Simulation summary

Compound, Space group, System, Theory, Average volume per atom [Å³ per atom], lab value
A15 niobium-three-tin, -, under 9 GPa, PET-MAD-S 1.6 (machine-learned potential), 17.7, Nb3Sn (Pm-3n) at ambient pressure: volume 18.64 Å³/atom (diffraction)
SnSiO4, P2, -, PBEsol, 14.8, -
SnPtSe4, "C2/m, No. 12", (100) plane strained biaxially by +2.4%, PBE+D3(BJ), 22.9, -
L10 PtPd, -, -, PBE, 15.4, -
ordered Sn1.5GeSi0.5N4, "Pm, No. 6", (001) plane strained biaxially by +1%, r2SCAN, 14.2, -
InGaAlAs3, "Imm2, No. 44", uniaxial strain ε = -1.5% along [010], PET-OMat-S (machine-learned potential), 25.3, -
ordered Nb0.5Ta0.5P, "P-6m2, No. 187", uniaxial strain ε = -3% along [1-100], PBE, 15.8, -
rock-salt indium mononitride, -, -, PET-MAD-S 1.6 (machine-learned potential), 12.6, InN (P63mc): volume 15.39 Å³/atom (diffraction)
RuCo3PtSi10, "Imm2, No. 44", -, MACE-MPA-0 (machine-learned potential), 14.0, -
In6AlAs4Sb3, "R3m, No. 160", (0001) plane strained biaxially by -2%, PBEsol, 29.8, -
ordered Zr0.8Ti0.2N, "C2/m, No. 12", (001) plane strained biaxially by -1.5%, PET-OMat-S (machine-learned potential), 11.5, -
Li2ScAsS4, C2/m, -, r2SCAN, 17.9, -
PtPd2NiGe4, "Pm, No. 6", (001) plane strained biaxially by -2.25%, PET-OMat-S (machine-learned potential), 15.7, -
CdSnO2, Cmc21, -, rVV10, 15.9, -
ZnHfO3, "R3c, No. 161", -, PBEsol, 11.5, -
RhO2, P42/mnm, +0.75% uniaxial strain along [110], PET-OMat-S (machine-learned potential), 10.7, -
Th2Zn, "I4/mcm, No. 140", -, PBEsol, 25.7, volume 27.33 Å³/atom (diffraction)
Ni, Im-3m, -, EAM (force field), 11.0, Ni (Fm-3m): volume 10.94 Å³/atom (diffraction)
high-temperature tetragonal La2NiO4, -, under 2 GPa, MACE-MPA-0 (machine-learned potential), 14.7, La2NiO4 (I4/mmm) at ambient pressure: volume 13.61 Å³/atom (diffraction)
TaWMoP3, "Amm2, No. 38", -, PET-MAD-S 1.6 (machine-learned potential), 14.9, -
In2GaAl3P6, "P-4m2, No. 115", (110) plane strained biaxially by -2%, PBEsol, 21.5, -
CdInGe, "F-43m, No. 216", -, LDA, 23.7, -
Zr2CN, P4/mmm, -, PBEsol, 12.3, -
Al6WO12, "R-3, No. 148", -, PET-OMat-S+D3(BJ) (machine-learned potential), 9.2, -
ordered Hf0.5Zr0.5O2, "R-3m, No. 166", under 6 GPa, SCAN, 10.5, -
Li2Pt5Zn5, "Cmm2, No. 35", (001) plane strained biaxially by -1.5%, PET-MAD-S 1.6 (machine-learned potential), 16.3, -
Ge5Si, Imm2, -1% uniaxial strain along [100], LDA, 21.3, -
CoAg, "P3m1, No. 156", (0001) plane strained biaxially by -1%, EAM (force field), 14.1, -
HfTiGe2, Pmn21, -, PBE, 17.4, -
ordered HgS0.5Te0.5, "P3m1, No. 156", (0001) plane strained biaxially by +1%, PET-OMat-S (machine-learned potential), 32.3, -
CuAu-ordered Ga0.5Al0.5As, "P-4m2, No. 115", -, PBE, 23.7, -
Al2B3N2P3, Cm, -, MACE-MPA-0 (machine-learned potential), 12.3, -